Calculated properties

AcPaO4 (C2/c, #15), no spin / r2SCAN / cell volume per atom: 15.3 Å³/atom
ScPdAl (Pnma, #62) / r2SCAN / cell volume per atom: 17.6 Å³/atom
RbFeHfF7 (Amm2, #38) / r2SCAN / cell volume per atom: 14.7 Å³/atom
HfWCo (Imma, #74) / r2SCAN / cell volume per atom: 16.0 Å³/atom
LaUO4 (C2/c, #15) / PBE / cell volume per atom: 14.7 Å³/atom
La4Sb3O4 (Amm2, #38) / r2SCAN+rVV10 / cell volume per atom: 23.3 Å³/atom
Li7Fe9O16 (P222, #16) / r2SCAN+U / cell volume per atom: 9.1 Å³/atom
PaCl4F (P-1, #2) / r2SCAN+rVV10 / cell volume per atom: 27.0 Å³/atom
VMo3O6 (R-3, #148) / r2SCAN+U / cell volume per atom: 11.5 Å³/atom
Zr5B4Cl (P-3m1, #164) / PBE / cell volume per atom: 15.7 Å³/atom
(N2)(S8)2(NS4Cl)(AsCl3) (P1) / r2SCAN+D4 / cell volume per atom: 27.2 Å³/atom
Cl2O4 (P21, #4) / r2SCAN+D4 / cell volume per atom: 16.5 Å³/atom
LiMn2F6 (C2, #5) / r2SCAN / cell volume per atom: 11.2 Å³/atom
V6PtAu (Pm-3, #200), no spin / r2SCAN / cell volume per atom: 13.9 Å³/atom
KCa2(HPO4)(H2PO4)3·2H2O (P1, #1) / r2SCAN / cell volume per atom: 10.6 Å³/atom
CsCuMoSe4 (I-4) / HSEsol / cell volume per atom: 28.4 Å³/atom
YIrSb (Pnma, #62) / r2SCAN / cell volume per atom: 21.2 Å³/atom
Fe4HgBi12 (Im-3, #204) / PBE / cell volume per atom: 26.9 Å³/atom
CsCuS2 (Cmcm, #63), no spin / r2SCAN / cell volume per atom: 35.4 Å³/atom
NaCu4S4 (P-3m1, #164) / r2SCAN / cell volume per atom: 17.3 Å³/atom
Pb2MgIrO6 (C2/m) / r2SCAN / cell volume per atom: 12.5 Å³/atom
Mg3(PO4)2 (R-3m, #166) / r2SCAN / cell volume per atom: 9.8 Å³/atom [expt.: Mg3(PO4)2 (P21/c): volume = 12.18 Å³/atom (diffraction)]
Dion–Jacobson layered perovskite CsBa2Ta3O10 / HSE06 / cell volume per atom: 15.7 Å³/atom
pyrite-type MgTe2 / PBE / cell volume per atom: 29.9 Å³/atom [expt.: volume = 28.89 Å³/atom (diffraction)]